Calculated properties

compound; space group; system; theory; calculated band gap [eV]; measured
CuAg3S2; I41/amd; -; MS2; 0.25; band gap = 1.05 eV (tetragonal, 298 K, direct, approximate value)
cubic PbCsCl3; Pm-3m; based on the r²SCAN-rVV10 crystal structure; QSGW with the vertex; 4.06; -
Ba2B6O13H4; P21; with r2SCAN cell and atomic positions; TASK; 8.08; -
thenardite (Na2SO4); Fddd; -; HSE06; 7.00; -
HgTe; F-43m; -; HSE06; 0.00; band gap = 0.0 eV (300 K)
CrP4; C2/c; -; HSE06+D3; 0.81; -
TiAg2Cs2S4; P42/mcm; -; HSE06+D3; 2.33; band gap = 2.44 eV (optical absorption)
perovskite KNiF3; Pm-3m; -; r2SCAN+rVV10; 3.26; band gap = 6.2 eV (cubic perovskite, approximate value)
Sr3Cr2O8; R-3m; -; PBE0; 3.10; -
half-Heusler MnNiSb; F-43m; -; PBE+D3; 0.00; band gap = 0 eV (C1_b half-Heusler, metallic, no gap)
MoCdTeO6; P-421m; based on the r²SCAN-rVV10 crystal structure; mBJ; 3.63; band gap = 3.59 eV (tetragonal)
cubic Mg2Si; -; -; r2SCANh; 0.78; band gap = 0.77 eV (antifluorite, 0 K, indirect)
TaCaO2N; Pmc21; -; B3LYP; 3.28; TaCaO2N (orthorhombic perovskite, Pnma): band gap = 2.4 eV (powder, diffuse reflectance)
ε-TeI4; -; based on the r²SCAN-rVV10 crystal structure; r2SCAN0; 3.00; -
CsSbSe2; P21/c; based on the r²SCAN-rVV10 crystal structure; LC-ωPBE; 6.27; -
ilmenite-type TiMnO3; -; -; BEEF-vdW; 1.66; -